First-principles data

Formula & Symmetry & Case & Theory & Remark & Result & measured \\
\hline
Cs2PdF6 & Fm-3m & +2% uniaxial strain along [111] & SCAN & doubtful & m_h* (harmonic average over directions) 5.364 mₑ & - \\
MgZn2O3 & P-3m1, no. 164 & - & GW (G0W0 from PBE) & - & theoretical band gap 3.11 eV & MgZn2O3 (alloy, P63mc): band gap = 3.99 eV (film, optical transmission) \\
ordered TiSi0.75Ge0.25 & P2/m, no. 10 & - & PBEsol & without LO-TO splitting & ω_max(Γ) 390 cm^-1 & - \\
1T-SnSe2 & P-3m1, no. 164 & (0001)-plane biaxial strain: -1% & HSE06@PBE & - & theoretical band gap 0.98 eV & unstrained SnSe2 (P-3m1): band gap = 1.02 eV \\
MnFe3 & Pm-3m, no. 221 & (001)-plane biaxial strain: +1% & MACE-MPA-0 (machine-learned potential) & without LO-TO splitting & ω_max(Γ) 163 cm^-1 & - \\
ZrCrN2 & P4/mmm, no. 123 & - & SevenNet-l3i5 (machine-learned potential) & - & atomic volume 10.9 Å^3/atom & - \\
TlGaPAs & I-4m2, no. 119 & - & PBE & - & relative energy E_rel (reference: Pmm2 ordering) 0.834 meV atom⁻¹ & - \\
ordered Mg0.75Zn0.25O & Pm-3m, no. 221 & - & MACE-MPA-0+D3(BJ) (machine-learned potential) & - & E_form -2.61 eV atom⁻¹ & - \\
SnAl7 & P4/mmm & - & r2SCAN & - & atomic volume 17.4 Å^3/atom & - \\
AgAuF4 & I4/mcm, no. 140 & - & PBE & - & atomic volume 15.9 Å^3/atom & volume = 15.12 Å³/atom (diffraction) \\
In2B4As3P3 & Amm2 & - & PBE+D3(BJ) & - & theoretical band gap 0.00 eV & - \\
SrPd2Ge2 & I4/mmm, no. 139 & - & PBEsol & - & atomic volume 19.5 Å^3/atom & - \\
YScAlN3 & P3m1 & - & PBE & - & CBM effective mass 0.28 mₑ & - \\
ordered W0.75Mo0.25O3 & P4, no. 75 & uniaxial strain ε = +2% along [001] & PBE0@PBE & - & theoretical band gap 3.05 eV & - \\
L12 PdNi3 & - & - & EAM (force field) & - & shear modulus (VRH average) 62.60 GPa; Hill Young's modulus E_H 165.8 GPa; elastic stiffness c11 204.1 GPa; elastic stiffness c12 133.6 GPa; elastic stiffness c44 91.95 GPa; polycrystalline Poisson's ratio ν (Hill average) 0.324 & - \\
Hf5CN4 & R-3m, no. 166 & (0001)-plane biaxial strain: +3% & PBE & doubtful & energy difference ΔE with respect to the unstrained lattice 31.34 meV atom⁻¹ & - \\
Ga7Te10 & R32, no. 155 & under an applied pressure of 6 GPa & LDA & - & CBM effective mass 0.31 mₑ & - \\
InGa3Al2P6 & P-4m2, no. 115 & (110)-plane biaxial strain: -2% & PBEsol & - & a-axis length 3.902 Å; lattice constant c 16.25 Å; D_calc 3.786 g/cm^3; average nearest-neighbor distance ⟨d_NN⟩ 2.363 Å; distance from aluminum to the closest atom in its first coordination shell 2.355 Å; d_max from Al to its first coordination shell 2.355 Å & - \\
ScPbSbBr2 & P-6m2, no. 187 & - & rVV10 & - & atomic volume 42.8 Å^3/atom & - \\
Zr10AlPb6Sn & P-31m, no. 162 & - & MACE-MPA-0 (machine-learned potential) & - & E_form -0.35 eV atom⁻¹ & - \\
FeWS3Se & P3m1, no. 156 & - & rev-vdW-DF2 & - & near-Fermi-level density of states (DOS, window half-width ≈ 0.2 eV) 0.504 states/eV per atom; spin polarization near the Fermi level -45.05 %; highest spin magnetic moment among all atomic sites 1.524 μB & - \\
one-dimensional long-period superstructure PdCu3 & P4/mmm, no. 123 & under an applied pressure of 1.5 GPa & PBEsol & - & near-Fermi-level density of states (DOS, window half-width ≈ 0.4 eV) 0.298 states/eV per atom & - \\
ordered Hf0.25Ti0.75Si & Pmmm, no. 47 & uniaxial strain ε = -1.5% along [001] & MACE-MPA-0 (machine-learned potential) & - & atomic volume 15.3 Å^3/atom & - \\
B2 NiAl & Pm-3m & +2.4% uniaxial strain along [001] & EAM (force field) & without LO-TO splitting & ω_max(Γ) 327 cm^-1 & - \\
BaNi9As5 & P6_3/mmc, no. 194 & - & PBE & - & a-axis length 6.750 Å; lattice constant c 11.30 Å & - \\
In2PBr & - & ultrathin sheet, in-plane ε_xx = ε_yy = +2.4% & PBE+D3(BJ) & - & EA 5.43 eV & - \\
V3AgZn8 & P4/mmm, no. 123 & - & r2SCAN & - & net magnetic moment μ 0.36 μ_B/atom & - \\
HfMoN2 & P-3m1, no. 164 & - & r2SCAN & - & D_calc 11.52 g/cm^3; average nearest-neighbor distance ⟨d_NN⟩ 2.229 Å; a-axis length 2.959 Å; lattice constant c 5.751 Å & - \\
stannite Cu2MnSnSe4 & I-42m, no. 121 & lattice fixed to that of Cu2HgSnSe4 & LDA & - & near-Fermi-level density of states (DOS, window half-width ≈ 0.2 eV) 0.219 states/eV per atom; spin polarization near the Fermi level 9.69 %; highest spin magnetic moment among all atomic sites 4.351 μB & - \\
Cr3O & P-31c, no. 163 & - & PBEsol & - & D_calc 7.183 g/cm^3; average nearest-neighbor distance ⟨d_NN⟩ 1.981 Å; a-axis length 4.541 Å; lattice constant c 8.906 Å; ⟨d_NN⟩ (Cr site, 2-fold coordination) 1.989 Å & - \\
Sr2ZrPbO6 & P4/mmm, no. 123 & - & PBE & - & atomic volume 15.3 Å^3/atom & - \\
AuBiO2 & P4mm, no. 99 & - & MACE-MPA-0 (machine-learned potential) & doubtful: it includes the strain energy of another functional's geometry & E_form -0.44 eV atom⁻¹ & - \\